LDA (VWN) gives Ta2Co2AlSb in I-42d a theoretical Eg of 0.9 eV.
HSE06 predicts that Ba2Nb5O9 in P4/mmm has a DOS near EF (about ±0.4 eV) of 0.119 states/eV per atom.
HSE12 predicts that Zr substituting for Ti (Zr_Ti) (site 2 of 3) in HfTi₃N₄ in C2/m, monoclinic (1 out of 18) has a DOS near EF (about ±0.4 eV) of 0.303 states/eV per atom.
HSE06 predicts that the (001) surface of Ag8Sn in I4/mmm (4.1 Å film) has a theoretical Eg of 0.0 eV.
r²SCAN predicts that RuCo₂Cu in R3m, rhombohedral has an a-axis lattice constant of 2.575 Å and a c of 50.06 Å.
SevenNet-l3i5 (machine-learned potential) predicts that the La₃ZnN(112̄0) surface in R3̄c, rhombohedral (7.0 Å thick film) has a γ_surf of 0.3 J/m2.
r²SCAN gives MnFe₇ in Cmmm, orthorhombic (remark: doubtful) an arithmetic mean of the Voigt and Reuss shear moduli of 53.86 GPa, an aggregate Young's modulus Y (VRH) of 144.5 GPa, a Poisson's ratio (Hill) of 0.342, a longitudinal wave speed cL in a polycrystal of 5.430 km/s, a shear sound speed (polycrystalline) of 2.663 km/s and a Debye temperature from elastic constants of 386.9 K.
PBEsol gives Se substituting for S (2-fold site) in NaBS2 in R-3c (1 in 24) a ΔE_sub of 0.7 eV.
PBEsol predicts that the CaHSBr(112̄0) surface in P6₃mc, hexagonal (10.8 Å thick film) has a theoretical smallest valence-to-conduction band gap at the same k-point of 4.054 eV.
revTPSS gives a two-dimensional (2D) nanosheet of CoI₃ in C2/m, monoclinic (1-layer) a valence band maximum below the vacuum level of 5.5 eV.
SevenNet-0 (machine-learned potential) gives TiFeIrIn in F4̄3m, cubic a cell volume per atom of 15 Å³/atom.
HSEsol predicts that YFe6Ga6 in Immm has a DOS near EF (about ±0.4 eV) of 0.353 states/eV per atom, a spin polarisation near the Fermi level of -16.76 % and a largest atomic spin magnetic moment of 2.849 Bohr magnetons. Experiment gives YFe6Ga6 (alloy, I4/mmm) an ordered moment of 1.68 μB (for Fe, 15 K, neutron powder diffraction).
PBEsol gives neutral N at an interstitial site (Nᵢ) in UPd₅Al₂ in Fmmm, orthorhombic (32-atom supercell) a largest displacement magnitude among host-lattice atoms of 0.220 Å.
r²SCAN predicts that Ag substituting for Fe (Ag_Fe) (13-fold site) in Fe₅Al₈ in I4̄3m, cubic (1 out of 10) has a DOS near EF (about ±0.4 eV) of 0.404 states/eV per atom, a spin polarisation near the Fermi level of -29.07 %, a total magnetization of the cell of 15.12 Bohr magnetons and a largest atomic spin magnetic moment of 2.319 Bohr magnetons.
r²SCAN predicts that Mg substituting for Ca in CaWO4 in P2/c (1 in 4) has an a-axis lattice constant of 5.029 Å, a unit cell dimension b of 5.810 Å, a c of 5.100 Å, an average of the 6 shortest interatomic distances from the doping site of 2.194 Å and a relative change in volume per atom of -2.505 %.
HISS+SOC predicts that the (11-20) surface of B4PAs2Sb in R3m (6.8 Å film) has an E_vac − E_CBM of 4.4 eV.